{"formula": "monoclinic Al24SnGe4TcO48", "sg": "C2/m, No. 12", "xc": "r2SCAN", "calculated density [g/cm³]": 4.06, "energy above the convex hull of competing phases [meV per atom]": 26, "cohesive energy E_c [eV per atom]": 6.11}
{"formula": "triclinic Bi6RuO12", "sg": "P-1, No. 2", "xc": "r2SCAN", "computed E_gap [eV]": 0.00}
{"formula": "cubic Ni6PtO8", "sg": "Fm-3m, No. 225", "xc": "r2SCAN", "atomic volume [A^3/atom]": 9.8}
{"formula": "S", "sg": "P3221", "case": "(21-30) surface", "xc": "r2SCAN+rVV10", "γ_surf [J/m2]": 0.15}
{"formula": "orthorhombic Ca5As2O2", "sg": "Ima2, No. 46", "xc": "r2SCAN", "calculated density [g/cm³]": 3.19, "cohesive energy E_c [eV per atom]": 4.60}
{"formula": "trigonal Ti5Al3N3", "sg": "P3m1, No. 156", "case": "compare: mixture", "xc": "PBEsol against the same mixture relaxed again", "ΔE vs. competing-phase mixture (PBEsol) [meV per atom]": 52}
{"formula": "trigonal NiAs2O6(10-12)", "sg": "P-31m, No. 162", "xc": "r2SCAN", "γ_surf [J/m2]": 0.91}
{"formula": "A15 V3Si", "xc": "r2SCAN", "computed E_gap [eV]": 0.00, "experiment": "band gap 0 eV (a metal, no gap)"}
{"formula": "monoclinic LiSrLa3ZnSb2O12", "sg": "Pc, No. 7", "xc": "HSE06", "computed E_gap [eV]": 5.02}
{"formula": "pyrope (Mg3Al2Si3O12)", "case": "(110) surface plane", "xc": "r2SCAN", "γ_surf [J/m2]": 1.96}
{"formula": "cubic K8Hg3CdTe4", "sg": "Pm-3m, No. 221", "xc": "r2SCAN+rVV10", "net spin moment [μ_B/atom]": 0.00}
{"formula": "rhombohedral Sc2CO(10-14)", "sg": "R-3m, No. 166", "xc": "r2SCAN", "γ_surf [J/m2]": 1.29}